## SnGe3 [R3m], +1% uniaxial strain along [0001]
GGA-PBE results
density of electronic states g(E) within roughly 0.2 eV on either side of the Fermi level: 0.085 states/eV per atom
strain-induced change in total energy: 0.814 meV/atom
uniaxial stress (tension positive): 0.979 GPa

## Ru3Ga4 [C2/m, No. 12], biaxially strained by +0.5% in the (100) plane
GGA-PBEsol results
distance from Ga to its farthest first-shell neighbor: 2.895 angstrom
perpendicular strain ε⊥ along the (100) normal: -0.717 %

## GeBi2Te4, 2D sheet, biaxial strain ε∥ = +1%
GGA-PBEsol results
remark: without LO-TO splitting
maximum zone-center phonon frequency (no LO-TO splitting): 176 cm-1

## ScNi3 [Pm-3m], on the lattice of ScPt3
GGA-PBEsol results
average nearest-neighbor distance ⟨dNN⟩: 2.795 angstrom
⟨d⟩ from the Ni site to its 12 NNs: 2.795 angstrom

## B1-molybdenum mononitride [Fm-3m, No. 225]
rev-vdW-DF2 results
V/N: 10 Å³ per atom
experimental value: MoN (P63mc): volume 10.01 Å³/atom (diffraction)

## heptascandium decachloride [C2/m, No. 12]
GGA-PBEsol results
shortest Sc–neighbor distance in the first coordination shell: 2.420 angstrom
distance from Sc to its farthest first-shell neighbor: 2.660 angstrom

## Sb4S4BrI3 [Pm], +1% uniaxial strain along [001]
PBE+D3(BJ) results
V/N: 28 Å³ per atom

## In2GaAs2Sb [P3m1], +5.4% shear strain between [1-100] and [0001]
GGA-PBEsol results
average nearest-neighbor distance ⟨dNN⟩: 2.582 angstrom
shortest As–neighbor distance in the first coordination shell: 2.470 angstrom
distance from As to its farthest first-shell neighbor: 2.649 angstrom

## K2Hg2BiSb [P-6m2, No. 187], pressurized to 1 GPa
GGA-PBEsol results
lattice parameter along the a axis: 4.856 angstrom
unit cell dimension c: 9.746 angstrom
mass density: 6.759 g/cm3
average nearest-neighbor distance ⟨dNN⟩: 3.094 angstrom
shortest Sb–neighbor distance in the first coordination shell: 2.804 angstrom
distance from Sb to its farthest first-shell neighbor: 2.804 angstrom

## PbHgSe2 [P3m1, No. 156]
GW (G₀W₀@PBE) results
calculated direct band gap: 0.947 eV

## YbNi2SiGe [I4mm]
PET-OMat-S (machine-learned potential) results
bulk modulus B0: 130 GPa

## tetragonal lithium indate, uniaxially strained by +1% along [001]
GGA-PBEsol results
lattice parameter along the a axis: 4.325 angstrom
unit cell dimension c: 9.377 angstrom
mass density: 5.823 g/cm3
average nearest-neighbor distance ⟨dNN⟩: 2.168 angstrom
shortest O–neighbor distance in the first coordination shell: 2.168 angstrom
distance from O to its farthest first-shell neighbor: 2.183 angstrom
experimental value: unstrained LiInO2 (tetragonal, α-LiFeO2 type, I41/amd): a = 4.316, c = 9.347 Å (X-ray diffraction)

## Ge2SbAlTe5 [P3m1, No. 156], +2% biaxial strain parallel to (0001), zero out-of-plane strain
rev-vdW-DF2 results
average nearest-neighbor distance ⟨dNN⟩: 2.942 angstrom
shortest Te–neighbor distance in the first coordination shell: 2.814 angstrom
distance from Te to its farthest first-shell neighbor: 3.250 angstrom

## Al2AsN [Cm, No. 8], biaxially strained by -1% in the (010) plane
r²SCAN results
V/N: 15 Å³ per atom

## ZrN [Fm-3m], on the lattice of TiN
MACE-MPA-0 (machine-learned potential) results
G_Hill: 213.5 GPa
isotropic Young's modulus in the Voigt–Reuss–Hill (VRH) scheme: 579.6 GPa
second-order elastic constant C11: 1353 GPa
second-order elastic constant C12: 339.1 GPa
second-order elastic constant C44: 109.0 GPa
experimental value: unstrained ZrN (fcc, Fm-3m): Young's modulus 510 GPa; unstrained ZrN (rock salt, Fm-3m): shear modulus 153 GPa (average shear modulus)

## silver tantalate [Pm-3m, No. 221], biaxially strained by -2% in the (001) plane
HSE06@PBE results
calculated direct band gap: 4.042 eV